Task: estimate the PBE result for trigonal Al$_2$NP (P3m1, #156).
Answer: shear modulus (Hill average) 56.00 GPa, Young's modulus (Hill average) 142.9 GPa, elastic constant C11 175.8 GPa, elastic constant C12 70.12 GPa, elastic constant C13 58.31 GPa and elastic constant C33 236.1 GPa

Q: What does LDA give for monoclinic Cl$_4$CuSb (P2/m, #10)?
A: The shear modulus (Hill average) is 10.88 GPa, the Young's modulus (Hill average) is 29.93 GPa, the Poisson's ratio (Hill average) is 0.375, the longitudinal speed of sound in a polycrystal is 3.668 km/s and the transverse speed of sound in a polycrystal is 1.638 km/s.

Q: What does PBE give for orthorhombic AlGaPSb (Pmm2, #25)?
A: The shear modulus (Hill average) is 36.50 GPa, the Young's modulus (Hill average) is 90.99 GPa, the Poisson's ratio (Hill average) is 0.246, the Vickers hardness (empirical estimate) is 5.512 GPa and the longitudinal speed of sound in a polycrystal is 5.137 km/s.

Q: What does PET-OMat-S (machine-learned potential) give for rhombohedral BaFe$_2$O$_6$Zr (R3, #146)?
A: The shear modulus (Hill average) is 57.81 GPa, the Young's modulus (Hill average) is 149.5 GPa, the elastic constant C11 is 244.8 GPa, the elastic constant C12 is 96.02 GPa, the elastic constant C13 is 61.44 GPa and the elastic constant C33 is 179.5 GPa.

Task: estimate the PET-OMAD-S (machine-learned potential) result for AlB2-type B$_2$Mg (P6/mmm, #191).
Answer: shear modulus (Hill average) 121.8 GPa, Young's modulus (Hill average) 288.7 GPa, elastic constant C11 442.8 GPa, elastic constant C12 77.43 GPa, elastic constant C13 16.32 GPa and elastic constant C33 305.4 GPa
As measured, it has a shear modulus of 115.3 GPa (ceramic, resonant ultrasound spectroscopy) and a Young's modulus of 272.5 GPa (ceramic, resonant ultrasound spectroscopy).

Q: What does MACE-MPA-0 (machine-learned potential) give for trigonal AlIn$_2$N$_3$ (P$\bar{3}$m1, #164)?
A: The shear modulus (Hill average) is 101.8 GPa, the Young's modulus (Hill average) is 260.5 GPa, the elastic constant C11 is 332.6 GPa, the elastic constant C12 is 150.0 GPa, the elastic constant C13 is 102.6 GPa and the elastic constant C33 is 393.0 GPa.

Q: What does PET-OMat-S (machine-learned potential) give for monoclinic Nb$_2$O$_8$TiV (C2/m, #12)?
A: The shear modulus (Hill average) is 79.90 GPa, the Young's modulus (Hill average) is 209.9 GPa, the Poisson's ratio (Hill average) is 0.313, the longitudinal speed of sound in a polycrystal is 7.725 km/s, the transverse speed of sound in a polycrystal is 4.027 km/s and the elastic Debye temperature is 592.8 K.

Task: estimate the LDA result for cubic MgSe$_4$Zn$_3$ (Pm$\bar{3}$m, #221).
Answer: shear modulus (Hill average) 40.63 GPa, Young's modulus (Hill average) 104.9 GPa, elastic constant C11 143.7 GPa, elastic constant C12 53.80 GPa, elastic constant C44 37.99 GPa and Poisson's ratio (Hill average) 0.291

Task: estimate the vdW-DF-C09 result for orthorhombic BiO$_6$Pb$_2$Ta (Pmna, #53).
Answer: shear modulus (Hill average) 44.78 GPa, Young's modulus (Hill average) 119.7 GPa, Poisson's ratio (Hill average) 0.337, longitudinal speed of sound in a polycrystal 4.306 km/s, transverse speed of sound in a polycrystal 2.137 km/s and elastic Debye temperature 288.0 K

Task: estimate the MACE-MPA-0 (machine-learned potential) result for CdIn2Se2Te2 (Ama2).
Answer: shear modulus (Hill average) 12.27 GPa, Young's modulus (Hill average) 31.57 GPa, highest zone-centre vibration of the computed cell 199.9 cm⁻¹, energy relative to the C2 order 14.44 meV/atom, Poisson's ratio (Hill average) 0.287 and longitudinal speed of sound in a polycrystal 2.795 km/s

Q: What does PBE+D3 give for rock-salt MgO?
A: The shear modulus (Hill average) is 128.5 GPa, the Young's modulus (Hill average) is 304.0 GPa, the elastic constant C11 is 302.2 GPa, the elastic constant C12 is 88.68 GPa and the elastic constant C44 is 145.4 GPa.
In the lab, it shows a shear modulus of 131 GPa (periclase, 298 K, VRH aggregate from single-crystal moduli), a Young's modulus of 300 GPa (rock-salt), a C11 of 297.8 GPa (periclase, single crystal, 298 K), a C12 of 93 GPa (periclase, single crystal, 298 K, adiabatic) and a C44 of 152.8 GPa (rock salt, single crystal, 300 K, Brillouin light scattering with XRD).

Q: What does SevenNet-l3i5 (machine-learned potential) give for tetragonal NbO$_6$Pb$_2$Sn (P4/mmm, #123)?
A: The shear modulus (Hill average) is 57.46 GPa, the Young's modulus (Hill average) is 151.1 GPa, the elastic constant C11 is 211.6 GPa, the elastic constant C12 is 115.1 GPa, the elastic constant C13 is 77.37 GPa and the elastic constant C33 is 257.6 GPa.